{"compound": "Be₃ZnS₂Se₂", "space_group": "No. 160", "method": "DFT (PBEsol)", "bulk modulus [GPa]": 82}
{"compound": "TiFeCo₂", "space_group": "No. 225", "method": "MACE-MPA-0 (machine-learned potential)", "shear modulus (Hill average) [GPa]": 50.99, "Young's modulus (Hill average) [GPa]": 139.6, "highest zone-centre vibration of the computed cell [cm⁻¹]": 249.2, "Poisson's ratio (Hill average)": 0.369, "longitudinal speed of sound in a polycrystal [km/s]": 5.730, "transverse speed of sound in a polycrystal [km/s]": 2.609}
{"compound": "NaZnH₃", "space_group": "No. 221", "system": "Cd(Na) center, 1 out of 8", "method": "DFT (PBE)", "density of states within about 0.4 eV of the Fermi level [states/eV per atom]": 0.106}
{"compound": "NaCl-type LaAs", "method": "DFT (PBE)", "lattice constant a [Å]": 6.194, "density [g/cm³]": 5.975, "mean distance to the nearest neighbour [Å]": 3.097, "shortest distance between two atoms [Å]": 3.097, "experimental value": "a = 6.125 Å (diffraction)"}